| formula | space group | system | functional | remark | result | experimental value |
|---|---|---|---|---|---|---|
| Sc3Ga3Al2N8 | Cmm2 | - | B1WC | - | computed width of the largest electronic gap close to EF 3.655 eV; computed gap between the highest occupied and lowest unoccupied levels 3.655 eV | - |
| triclinic Ba2Na2O2S4U | P-1 | - | SCAN0 | - | computed width of the largest electronic gap close to EF 3.605 eV; computed gap between the highest occupied and lowest unoccupied levels 3.605 eV | - |
| AgGaTe2 | I-42d | Zr substituting for Ag, 1 in 8 | r²SCAN+rVV10 | doubtful: the moment doesn't fit the electron count, so bands are partly filled on this k-mesh | computed width of the largest electronic gap close to EF 0.413 eV; computed gap between the highest occupied and lowest unoccupied levels 0.000 eV | undoped AgGaTe2 (chalcopyrite, I-42d): band gap 1.31 eV (300 K, direct) |
| orthorhombic Al3GaIn2Sb6 | Pmm2 | - | LAK | - | computed width of the largest electronic gap close to EF 1.053 eV; computed gap between the highest occupied and lowest unoccupied levels 1.053 eV | - |
| MgZn3Sn2SO7 | P1 | far pair | HSE06 | doubtful: the cells may differ in a second way, such as a distortion that only some of them made, so their differences needn't come from the stated change | computed width of the largest electronic gap close to EF 2.409 eV; computed gap between the highest occupied and lowest unoccupied levels 2.409 eV | - |
| rhombohedral As2GeTe4 | R-3m | - | HSE06 | - | computed width of the largest electronic gap close to EF 0.469 eV; computed gap between the highest occupied and lowest unoccupied levels 0.469 eV | - |
| In4Ga3BP8 | P2 | - | r²SCAN+D3(BJ)-ATM | - | computed width of the largest electronic gap close to EF 1.134 eV; computed gap between the highest occupied and lowest unoccupied levels 1.134 eV | - |
| triclinic F5Li3OV | P1 | Sc(V), 1 in 4 | DD-RSH-CAM | doubtful | computed width of the largest electronic gap close to EF 5.317 eV | - |
| tetragonal HfN2OTi | I4mm | - | DD-r²SCANH | - | computed width of the largest electronic gap close to EF 2.336 eV; computed gap between the highest occupied and lowest unoccupied levels 2.336 eV | - |
| triclinic Ag4Hg3Se9Sn2 | P1 | - | CAM-B3LYP+SOC | doubtful | computed width of the largest electronic gap close to EF 2.953 eV; computed gap between the highest occupied and lowest unoccupied levels 2.953 eV | - |
| tetragonal ordered Mg0.5Hg0.5Se | I-42d | - | HSE06 | - | computed width of the largest electronic gap close to EF 1.665 eV; computed gap between the highest occupied and lowest unoccupied levels 1.665 eV | - |
| tetragonal AgF6Ta | P42/mcm | - | DD-r²SCANH | - | computed width of the largest electronic gap close to EF 7.631 eV; computed gap between the highest occupied and lowest unoccupied levels 7.631 eV | - |
| rhombohedral Ca4IrO6 | R-3c | Fe(Ir), 1 in 4 | PBEsol | doubtful | computed width of the largest electronic gap close to EF 0.875 eV | - |
| monoclinic HfK2PbSe4 | P2/m | - | r²SCAN+rVV10 | - | computed width of the largest electronic gap close to EF 0.733 eV; computed gap between the highest occupied and lowest unoccupied levels 0.733 eV | - |
| cubic BeCd3S4 | P-43m | P(S), 1 in 16 | HSE06 | - | computed width of the largest electronic gap close to EF 2.223 eV; computed gap between the highest occupied and lowest unoccupied levels 0.000 eV | - |
| hexagonal TeZn | P6422 | - | HSE06 | - | computed width of the largest electronic gap close to EF 1.365 eV; computed gap between the highest occupied and lowest unoccupied levels 1.365 eV | TeZn (zincblende, F-43m): band gap 2.3 eV |
| tetragonal AgAlIn4Te8 | P-42m | - | DD-RSH-CAM | - | computed width of the largest electronic gap close to EF 1.379 eV; computed gap between the highest occupied and lowest unoccupied levels 1.379 eV | - |
| r-BN | - | neutral H(i), 64-atom cell | HSE06 | - | computed width of the largest electronic gap close to EF 4.086 eV; computed gap between the highest occupied and lowest unoccupied levels 0.625 eV; net μ_spin per cell 1 Bohr magnetons; highest spin magnetic moment among all atomic sites 0.047 Bohr magnetons | undoped BN (3-layer polytype, R3m): optical gap 5.95 eV (8 K, micro-photoluminescence) |
| orthorhombic O3SrTi | Imma | N(O) (5-fold site), 16.7% N | PBEsol+U | - | computed width of the largest electronic gap close to EF 1.041 eV; computed gap between the highest occupied and lowest unoccupied levels 0.000 eV | undoped O3SrTi (perovskite, Pm-3m): band gap 3.25 eV (indirect) |
| trigonal SSe2Zn3 | P3m1 | Br(S) (site 2 of 2), 1 in 8 | HSE06 | - | computed width of the largest electronic gap close to EF 2.274 eV; computed gap between the highest occupied and lowest unoccupied levels 0.000 eV | - |
| CuIn2PSe2 | I-4m2 | Cd substituting for Cu, 1 in 5 | HSE06 | - | computed width of the largest electronic gap close to EF 0.697 eV; computed gap between the highest occupied and lowest unoccupied levels 0.000 eV | - |
| MgCdHg2Te4 | I-42m | - | HSE06 | - | computed width of the largest electronic gap close to EF 1.065 eV; computed gap between the highest occupied and lowest unoccupied levels 1.065 eV | - |
| orthorhombic CsI3Pb | Cmcm | neutral I(Pb), 30-atom cell | PBEsol | doubtful: the cell, or its vacuum, may be too small for this result | computed width of the largest electronic gap close to EF 1.071 eV | - |
| Ba3In2P4 | C2/c | Si substituting for P (site 1 of 2), 1 in 16 | HSE06 | - | computed width of the largest electronic gap close to EF 0.845 eV; computed gap between the highest occupied and lowest unoccupied levels 0.704 eV; net μ_spin per cell 1 Bohr magnetons; highest spin magnetic moment among all atomic sites 0.351 Bohr magnetons | - |
| monoclinic CsRbTe3 | Cc | neutral Cs(Rb), 30-atom cell | PBEsol | - | computed width of the largest electronic gap close to EF 0.555 eV; computed gap between the highest occupied and lowest unoccupied levels 0.555 eV | - |
| orthorhombic Br4KPdRb | Pmmm | neutral V(K), 28-atom cell | HSE06 | - | computed width of the largest electronic gap close to EF 2.267 eV; computed gap between the highest occupied and lowest unoccupied levels 0.020 eV; net μ_spin per cell 1 Bohr magnetons; highest spin magnetic moment among all atomic sites 0.107 Bohr magnetons | - |
| hexagonal ClLi | P63/mmc | - | HSE06 | - | computed width of the largest electronic gap close to EF 7.827 eV; computed gap between the highest occupied and lowest unoccupied levels 7.827 eV | ClLi (phase not stated): band gap 9.4 eV (minimum gap) |
| hexagonal AlHNaP | P63mc | neutral O(i), 72-atom cell | HSE06 | - | computed width of the largest electronic gap close to EF 3.255 eV; computed gap between the highest occupied and lowest unoccupied levels 3.255 eV | - |
| tetragonal FrH2Na | P4/nmm | neutral H(i), 32-atom cell | HSE06 | doubtful: the cell's symmetry or starting geometry may have kept it from a lower structure | computed width of the largest electronic gap close to EF 1.852 eV; computed gap between the highest occupied and lowest unoccupied levels 1.401 eV; net μ_spin per cell 1 Bohr magnetons | - |
| trigonal Ba3O9PbZr2 | P-3m1 | Ta(Zr), 1 in 6 | r²SCAN | doubtful: the moment doesn't fit the electron count, so bands are partly filled on this k-mesh | computed width of the largest electronic gap close to EF 2.712 eV; computed gap between the highest occupied and lowest unoccupied levels 0.000 eV | - |
| VP2O7 | P1 | neutral V-on-P antisite, 40-atom cell | HSE06 | - | computed width of the largest electronic gap close to EF 2.981 eV; computed gap between the highest occupied and lowest unoccupied levels 2.981 eV; net μ_spin per cell 4 Bohr magnetons; highest spin magnetic moment among all atomic sites 0.778 Bohr magnetons | - |
| lithium niobate-type MgO3Ti | - | Ir(Ti), 25% Ir | TASK | doubtful | computed width of the largest electronic gap close to EF 1.529 eV | undoped MgO3Ti (geikielite, R-3): band gap 3.7 eV |